Crystal	Symmetry	Case	Theory	Remark	Result	measured
antifluorite potassium hexabromorhenate	-	+2% biaxial strain in the (111) plane	MACE-MPA-0 (machine-learned potential)	not the ground state	energy difference ΔE with respect to the unstrained lattice 1.502 meV atom⁻¹; direction-averaged in-plane stress σip (positive for tension) 0.333 GPa	-
Zn₂SnGeN₄	Pc, no. 7	-	PBEsol	without LO-TO splitting	highest phonon wavenumber at q = 0 (without LO–TO splitting) 710 1/cm	-
cubic STO	Pm3̄m, no. 221	at 20 GPa	rSCAN	-	V/N 11 Å³ per atom	SrTiO3 (Pm-3m) at ambient pressure: volume 11.91 Å³/atom (diffraction)
orthorhombic lanthanum tantalate	-	+3.6% biaxial strain in the (001) plane, other dimensions held	PBEsol	-	energy difference ΔE with respect to the unstrained lattice 30.61 meV atom⁻¹; direction-averaged in-plane stress σip (positive for tension) 9.533 GPa	-
Hf₃VO₈	P4̄m2, no. 115	-	PET-OMat-S (machine-learned potential)	without LO-TO splitting	highest phonon wavenumber at q = 0 (without LO–TO splitting) 680 1/cm	-
MnRu3	Cmmm	-	PBE	-	D(E) averaged from about 0.2 eV below to about 0.2 eV above EF 1.616 states/eV per atom; average band velocity magnitude at EF 3.181 10⁵ m/s; spin polarisation of the electronic states near the Fermi level 11.33 %; maximum local spin moment 2.788 Bohr magnetons	-
CdZnSSe	R3m, no. 160	-	PBE	-	calculated E_gap 1.1 eV	Cd0.5Zn0.5S0.5Se0.5 (wurtzite, P63mc): band gap 2.43 eV (film, 300 K, optical transmission)
Ca₃Fe₂W₂O₁₂	Pm, no. 6	-	PBE+U	-	magnetic moment per atom 0.0 μB/atom	-
Cd3HgS2Se2	Pmm2	+1.5% biaxial strain in the (100) plane, other dimensions held	PBEsol	-	mean nearest-neighbour distance 2.592 Å; minimum distance from Hg to its nearest neighbors 2.589 Å; distance from mercury to the furthest atom in its first coordination sphere 2.673 Å	-
MgMn₅S₃Se₃	P3m1, no. 156	on the lattice of MgCd5S3Se3	PBE	-	maximum local spin moment 4.343 Bohr magnetons	-
CdZn₂O₃	I4̄m2, no. 119	-0.75% biaxial strain in the (001) plane	mBJ	-	calculated direct band gap 1.813 eV	-
LaYAl₂O₆	R32, no. 155	-1% biaxial strain in the (10-10) plane	PBEsol	-	unit-cell parameter c 12.72 Å; mass per unit volume 6.085 g/cm3; mean nearest-neighbour distance 1.974 Å; εzz (z normal to the (101̄0) plane) 0.566 %	-